Computed values

PBEsol+DMFT predicts that VAu₅ (P2/m) ((001) biaxial strain, ε = -0.75%) has a calculated band gap of 0.0 eV.

r²SCAN predicts that Ir₆Zn₃Al₂Ga (Immm) (shear strain of +2.4% between the [001] and [010] directions) has a calculated band gap of 0.0 eV.

GGA-PBEsol gives GaAl₃N₃P (Amm2) (uniaxially strained by -1% along [010]) a calculated band gap of 0.0 eV.

HISS predicts that NbRu2Zn (Fm-3m) (at 10 GPa) has a calculated band gap of 0.0 eV.

r²SCAN predicts that RaS₂ (C2/c) ((001) biaxial strain, ε = -1.6%) has a calculated band gap of 2.0 eV.

DFT-LDA gives TeP₂O₆F₂ (P3̄) ((0001) biaxial strain, ε = -1%) a calculated band gap of 4.0 eV.

WC gives Ba₃Sc₂Cu₂O₅S₂ (I4/mmm) a calculated band gap of 1.9 eV. Measurements on it find a band gap of 3.27 eV (powder, diffuse reflectance).

revTPSS gives W₂GaC (P6₃/mmc) (at p = 6 GPa) a calculated band gap of 0.0 eV.

WC predicts that Li₃N (Pm3̄m) (uniaxially strained by +1.5% along [001]) has a calculated band gap of 0.8 eV. Experiment gives unstrained Li3N (P6/mmm) a band gap of 2.2 eV (300 K).

DFT-LDA predicts that Zr4S5Te3 (P3m1) has a calculated band gap of 0.0 eV.

M06-SX predicts that MnAl (Pm3̄m) ((110) biaxial strain, ε = +1.6%) has a calculated band gap of 0.0 eV.

HSE12s gives Pt2Mo-type VNi₂ (Immm) (uniaxially strained by +3% along [001]) a calculated band gap of 0.0 eV.

GGA-PBEsol predicts that InGa₅P₃Sb₃ (P3m1) (fixed InAl₅P₃Sb₃ cell) has a calculated band gap of 0.0 eV.

GGA-PBEsol gives YPd2Cd (P63/mmc) (at 9 GPa) a calculated band gap of 0.0 eV.

PBE0 predicts that Sc₃In₂Al₂N₇ (R3̄m) ((0001) biaxial strain, ε = +1%) has a calculated band gap of 2.5 eV.

HSE gives SrTaP₂O₈ (C2/m) (fixed SrVP₂O₈ cell) a calculated band gap of 0.0 eV.

HSE predicts that MgLa2GeO6 (R-3) (at 20 GPa) has a calculated band gap of 6.0 eV.

vdW-DF-C09 gives CoNiGe₂Si₂ (R3̄m) a calculated band gap of 0.0 eV.

HSE12 gives Nb2Co (I4/mcm) a calculated band gap of 0.0 eV.

r²SCAN gives Pb5S3Se2 (R-3m) (-4.5% uniaxial strain along [0001], other dimensions held) a calculated band gap of 0.2 eV.

GGA-PBEsol predicts that In2Al2P3As (P-4m2) has a calculated band gap of 1.1 eV.

HSE06+D3 gives PSeCl (P3m1) a calculated band gap of 1.5 eV.

TASK gives ordered Cd₀.₅Hg₀.₂₅Zn₀.₂₅Se (Cm) (+1.6% biaxial (001) strain at constant perpendicular cell length) a calculated band gap of 1.3 eV.

HSE gives NbWRu6Si4 (I4/mmm) (-1% uniaxial strain along [001]) a calculated band gap of 0.0 eV.

HSE predicts that KSrZr₂O₆ (P4/mmm) has a calculated band gap of 0.0 eV.

DFT-LDA gives KYS₂ (P3̄m1) (fixed KBiS₂ cell) a calculated band gap of 2.3 eV. When KYS2 (R-3m) is measured, the optical gap is 4.01 eV (at room temperature, from photoluminescence excitation spectra, on an Eu-doped single crystal).

r²SCAN gives BaNb2O6 (C2/m) (-2.4% uniaxial strain along [001]) a calculated band gap of 3.9 eV. In experiments on unstrained BaNb2O6 (C2221), the band gap is 3.77 eV (powder, diffuse reflectance).

optB88-vdW predicts that HfPtPdZn (I4̄m2) has a calculated band gap of 0.0 eV.

HSE predicts that ordered CoPSe₀.₂₅S₀.₇₅ (R3) ((101̄0) biaxial strain, ε = +2.4%) has a calculated band gap of 1.8 eV.

B1WC gives BaAg₂SnS₄ (I222) (uniaxial [010] strain of -3.6%, laterally clamped) a calculated band gap of 1.3 eV. Measurements on unstrained BaAg2SnS4 (orthorhombic, I222) find a band gap of 1.88 eV (single crystal).

evGW0@PBEsol gives Ga₄BP₅ (R3m) a calculated band gap of 1.5 eV.

DFT-LDA gives SnAgGe (F4̄3m) (fixed SnPtGe cell) a calculated band gap of 0.0 eV.